[PET-OMat-S (machine-learned potential)] BiCd2NaKAs (No. 44): polycrystalline transverse sound velocity = 1.235 km/s, Debye temperature (elastic) = 131.4 K
[MS2] zinc-blende SiGe (F-43m), +0.75% uniaxial strain along [110]: calculated smallest direct gap = 2.433 eV
[HSE06] Al3PAsSb (C222), -3% uniaxial strain along [010]: calculated smallest direct gap = 1.834 eV
[HSEsol] Ta2Ge (tantalum germanide) (No. 139), using the Ta2Sn cell parameters: calculated VBM–CBM gap = 0.00 eV [observed: unstrained Ta2Ge (phase not stated): band gap = 0 eV (a metal, no gap)]
[r²SCAN+SOC] Ga5PBi3Sb (R3m): density of states N(E) averaged over approximately E_F ± 0.2 eV = 0.081 states/eV per atom
[MS2] KNaHgTe2 (potassium sodium mercury telluride) (No. 119): atomic volume = 33.0 Å^3/atom
[r2SCAN] Mg4ZnCd3In4 (P-43m): lowest optical phonon frequency at Γ (imaginary shown as negative) = 59.94 cm-1
[PBEsol] InRb2SbTe4 (No. 10) (remark: without LO-TO splitting): maximum zone-center phonon frequency (no LO-TO splitting) = 158 cm-1
[HSE06] ordered Cd0.2Zn0.8O (No. 160), +2% biaxial strain parallel to (0001): calculated VBM–CBM gap = 1.78 eV
[r2SCAN] intermetallic NiAgIn (No. 216): resistivity ρ at 300 K = 6.1 μΩ cm
[LDA] Ba2SrAs2 (barium strontium arsenide) (No. 164) (remark: without LO-TO splitting): maximum zone-center phonon frequency (no LO-TO splitting) = 150 cm-1
[r2SCAN] Y3TiN4 (yttrium titanium nitride) (No. 65), using the Y3ZrN4 cell parameters: mean nearest-neighbour distance = 2.345 Å, mean distance between the titanium site and the 6 closest atoms = 2.302 Å
[HSEsol] ordered In0.5Ga0.5Se (No. 8): calculated VBM–CBM gap = 1.37 eV
[PBEsol] ordered NbTaGe0.5Si0.5 (No. 99) (remark: doubtful: the cell is unstable against strain in DFT): c11 = 212.1 GPa, c12 = 253.0 GPa, c13 = 110.3 GPa, c33 = 392.6 GPa, c44 = 74.88 GPa
[PET-OMAD-S (machine-learned potential)] In3P2Sb (No. 8): lowest optical phonon frequency at Γ (imaginary shown as negative) = 33.25 cm-1
[HSEsol] intermetallic Sr2Pd3In (No. 166): lowest optical phonon frequency at Γ (imaginary shown as negative) = 61.53 cm-1
[PBEsol] intermetallic Nb2TaV3 (No. 166): polycrystalline longitudinal sound velocity = 5.269 km/s, polycrystalline transverse sound velocity = 2.178 km/s, Debye temperature (elastic) = 293.3 K
[HSE06] MgPb2ZnSe4 (P-42m), on the lattice of MgCd2ZnSe4: calculated smallest direct gap = 1.218 eV
[HSEsol] delafossite AgInO2 (R-3m), -2.4% uniaxial strain along [1-100]: atomic volume = 14.2 Å^3/atom [observed: unstrained AgInO2 (R-3m): volume = 14.63 Å³/atom (diffraction)]
[TM] ordered Hf0.75Zr0.25O2 (No. 115), -2.25% equibiaxial strain in (100), other strain components zero: calculated smallest direct gap = 4.445 eV
[LDA] Cd2OSe (No. 62) (remark: doubtful: it includes the strain energy of another functional's geometry): heat of formation = -0.79 eV atom⁻¹
[HSE12s] NbIr (P4/mmm): density of states N(E) averaged over approximately E_F ± 0.4 eV = 0.654 states/eV per atom
[SG4] AgPS (Pnma), -1.2% biaxial strain in the (001) plane: atomic volume = 19.7 Å^3/atom
[vdW-DF-cx] ordered MgSe0.25Te0.75 (No. 160): atomic volume = 32.6 Å^3/atom
[optB88-vdW] KAuSe2 (potassium gold selenide) (No. 127) (remark: without LO-TO splitting): maximum zone-center phonon frequency (no LO-TO splitting) = 214 cm-1 [observed: highest zone-centre phonon = 231 cm⁻¹ (far-infrared absorption)]
[PET-OMAD-S (machine-learned potential)] intermetallic Al3TiRh4 (No. 123): heat of formation = -1.06 eV atom⁻¹
[PBEsol] intermetallic Ag2Pt5 (No. 139), using the Ag2Ru5 cell parameters: density of states N(E) averaged over approximately E_F ± 0.2 eV = 1.122 states/eV per atom
[MACE-MPA-0 (machine-learned potential)] AlYSbAsO8 (No. 119): atomic volume = 12.7 Å^3/atom
[PBEsol] HgGeF6 (No. 148): calculated VBM–CBM gap = 2.69 eV
[HSE06+D3(BJ)] C2MgN2S2 (P21/c): conduction-band effective mass = 1.14 m₀
[N12-SX] Ag2MgSiSe4 (No. 121), uniaxial strain ∥ [001]: -1.5%: calculated VBM–CBM gap = 1.91 eV
[r2SCAN] Al4InN2P3 (No. 160), +3% biaxial strain parallel to (10-10): atomic volume = 17.9 Å^3/atom